Calculated properties

## SnGe3S2Se2 [R3m]
DFT-LDA results
volume per atom: 21.2 Å^3/atom

## Sm3SbO3 [C2/m]
GGA-PBEsol results
volume per atom: 19.6 Å^3/atom
measured: volume 19.74 Å³/atom (293 K, diffraction)

## FeCo3Ni8 [P-31m]
HSE results
remark: doubtful: the cell isn't fully relaxed
volume per atom: 11.3 Å^3/atom

## GaAs [P42/mnm]
r²SCAN results
volume per atom: 24.0 Å^3/atom
measured: GaAs (F-43m): volume 22.59 Å³/atom (diffraction)